Computed values

1. LiCNi3 [Pm-3m]: PBE calculated bandgap 0.00 eV
2. SnSiO4 [P2, No. 3]: mBJ calculated bandgap 4.32 eV
3. SnBrI, free-standing 2D crystal: HSE06@PBE calculated bandgap 2.87 eV
4. SnGe3 [P6_3mc, No. 186], biaxially strained by +1% in the (0001) plane, cell otherwise fixed: r²SCAN calculated bandgap 0.00 eV
5. Sn2Mo [P6_222, No. 180]: HSE06@PBE (remark: doubtful: the step to a band edge, which was taken from another method's bands, may not hold here) calculated bandgap 0.58 eV
6. AlInP2 [P3m1, No. 156], (11-20) plane strained biaxially by -1%: PBE+D3(BJ) calculated bandgap 1.41 eV [experimental value: Al0.5In0.5P (alloy, F-43m): smallest direct gap 2.61 eV (film, 6e+17 carriers per cm³, p-type cladding layer in laser structure, photoreflectance)]
7. LiNa3S4 [P-6m2, No. 187]: GW (G0W0@PBE) calculated bandgap 2.79 eV
8. CdMg3F8 [Pmmm, No. 47], same cell size and shape as Mg3ZnF8: HSE06@PBE calculated bandgap 7.21 eV
9. BC8 C: SCC-DFTB (tight binding) calculated bandgap 4.23 eV [experimental value: C (diamond, Fd-3m): band gap 5.4 eV (300 K)]
10. Hf2SnSrO6 [P4/mmm, No. 123], at 2 gigapascals: LDA calculated bandgap 3.05 eV
11. PtHfS4 [P2/m, No. 10], biaxially strained by +1.6% in the (001) plane, cell otherwise fixed: PBE+D3(BJ) calculated bandgap 0.68 eV
12. ZnCdMgO3 [Cm, No. 8], (001) plane strained biaxially by +1.5%: HSE06@PBE calculated bandgap 2.30 eV
13. Ba3GeSe4 [P4/mmm, No. 123]: PBEsol calculated bandgap 1.17 eV
14. Al4In3NAs6 [R3m, No. 160], same cell size and shape as Ga3Al4NAs6: r²SCAN calculated bandgap 0.00 eV
15. 2H-WTe2: GW (G0W0@LDA) calculated bandgap 1.12 eV [experimental value: WTe2 (1T', 6-layer polytype): band gap 0.06 eV (quantum spin Hall monolayer on bilayer graphene/6H-SiC, ARPES)]
16. ilmenite SnCdO3 [R-3, No. 148]: HSE06@PBE calculated bandgap 2.67 eV [experimental value: band gap 3.07 eV (ilmenite)]
17. BaO [P4/nmm, No. 129]: vdW-DF-cx calculated bandgap 3.33 eV [experimental value: BaO (phase not stated): band gap 3.8 eV (123 to 303 K)]
18. RuTiW2O8 [Pm, No. 6], (001) plane strained biaxially by +0.5%: PBE calculated bandgap 0.00 eV
19. BP [P6_3mc, No. 186], same cell size and shape as BAs: HSE06 calculated bandgap 2.27 eV [experimental value: unstrained BP (zincblende, F-43m): band gap 2.1 eV (300 K)]
20. BeB12C2 [R-3m, No. 166]: PBEsol calculated bandgap 0.00 eV
21. LiYSi [P-62m, No. 189], (0001) plane strained biaxially by -1.2%: PBEsol calculated bandgap 0.00 eV
22. ZnSiN2 [R3m, No. 160]: r²SCAN calculated bandgap 1.14 eV
23. In2GaAs3 [P3m1], on the lattice of In2GaP3: HSE06 calculated bandgap 0.95 eV
24. ZnO [F-43m, No. 216], (111) plane strained biaxially by +3%: LDA (VWN) calculated bandgap 0.51 eV [experimental value: unstrained ZnO (zinc blende, F-43m): band gap 3.27 eV]
25. antifluorite Be2C, biaxially strained by +2.4% in the (110) plane, cell otherwise fixed: GW (G0W0@LDA) calculated bandgap 1.96 eV
26. Nb3AsP2 [Cm, No. 8], Cm-ordered, unlike-pair fraction 25%: revTPSS calculated bandgap 0.00 eV
27. Ti2SrBaO6 [R3m, No. 160]: GW (G0W0@PBEsol) calculated bandgap 3.71 eV [experimental value: Ba0.5Sr0.5TiO3 (alloy, Pm-3m): optical gap 3.05 eV (film, spin-coated at 5500 rpm on Si(100), annealed 850 C, reflectance Tauc plot)]
28. Al3GaSb2As2 [Pm, No. 6]: PBEsol calculated bandgap 0.30 eV
29. HfPtSSe3, sheet: r²SCAN calculated bandgap 0.82 eV
30. TaGdO4 [P2/c, No. 13]: PBE+U calculated bandgap 3.99 eV
31. wurtzite CdTe [P63mc], +0.5% uniaxial strain along [1-100]: LDA calculated bandgap 0.69 eV [experimental value: CdTe (P63mc): band gap 1.47 eV (film, UV-Vis absorption)]
32. Mn6ZnGeC2 [P4/mmm], +4.5% shear strain between [100] and [001]: PW91 calculated bandgap 0.00 eV